DFT results

formula	space group	case	experimental value	functional	V/N [Å3/atom]
hexagonal PdSn	#194	-	PdSn (Pnma): volume 18.74 Å³/atom (diffraction)	DFT-PBEsol	19.7
tetragonal GaAl2N3	#139	P = 10 GPa	-	DFT-r2SCAN	8.3
tetragonal BaCa2SiO5	#111	-	-	rigid-ion Morse (force field)	15.6
monoclinic Ca2HfZrP4	#10	-	-	DFT-r2SCAN	21.1
anti-NiAs-type NbN	-	-	volume 10.55 Å³/atom (diffraction)	SevenNet-l3i5 (machine-learned potential)	11.0
orthorhombic Ti2PtAu	#65	-	-	DFT-PBEsol	15.5
tetragonal RuAl2	#139	under uniaxial strain of -2.25% in the [110] direction	-	DFT (LDA)	13.3
SO3	P21/c	+1% biaxial strain in the (010) plane	unstrained SO3 (P21/c): volume 13.78 Å³/atom (diffraction)	rVV10	13.5
FrKBr2	R-3m	-	-	TPSS	45.9
tetragonal TiCu2Ag	#99	-	-	MACE-MPA-0 (machine-learned potential)	14.8
B2 PdCu	-	-	volume 13.34 Å³/atom (diffraction)	vdW-DF-cx	13.1
monoclinic Mg2Zn3SSe4	#8	-	-	CAM-B3LYP	23.7
orthorhombic Ti3WPd2	#65	P = 1.5 GPa	-	HSE12s+SOC	15.4
LiZnGe	F-43m	-	LiZnGe (P-6m2): volume 16.49 Å³/atom (diffraction)	DFT-r2SCAN	16.1
rhombohedral Al5P3AsSb	#160	-	-	SevenNet-0 (machine-learned potential)	22.9
trigonal Cs2AgRhCl6	#164	(10-10) plane strained biaxially by -1%	-	PET-OMAD-S (machine-learned potential)	27.9
orthorhombic BaCaZnBi2	#36	(001) plane strained biaxially by +1.5%	-	DFT-PBEsol	32.6
orthorhombic Ba4P2O	#64	-	-	DFT-r2SCAN	31.9
orthorhombic Ta3Au	#65	-	Ta3Au (Pm-3n): volume 17.78 Å³/atom (diffraction)	vdW-DF-cx	17.4
tetragonal TiNbCu2	#123	-	-	PET-OMAD-S (machine-learned potential)	14.0
Mg2In	P-62m	-	-	DFT-PBEsol	22.6
Cu3Sn	P63/mmc	+2% biaxial strain in the (0001) plane	unstrained Cu3Sn (Cmcm): volume 14.27 Å³/atom (293 K, diffraction)	OFR2	14.2
rhombohedral La2Au	#166	-	-	DFT-r2SCAN	33.1
rhombohedral MgHg3S2Se2	#160	-	-	DFT-PBEsol	21.0
Mg4La2AlInO2	I4/mmm	-	-	MACE-MPA-0 (machine-learned potential)	20.0
orthorhombic SiGe	#51	P = 2 GPa	-	SevenNet-l3i5 (machine-learned potential)	21.4
triclinic Sc2TeSe3	#1	-	-	DFT-HSE06	26.2
tetragonal CaMgAu2	#123	-	-	DFT-r2SCAN	20.5
rock-salt PbSe	-	P = 6 GPa	PbSe (Fm-3m) at ambient pressure: volume 28.45 Å³/atom (120 K, diffraction)	DFT-r2SCAN	26.8
trigonal SnPb2Se3	#164	-	-	DFT-PBEsol	27.7
monoclinic TiSn3Se8	#10	under uniaxial strain of +3.6% in the [100] direction	-	rev-vdW-DF2	26.0
orthorhombic Be2SbN3	#36	P = 10 GPa	-	PET-MAD-S 1.6+D3(BJ) (machine-learned potential)	9.1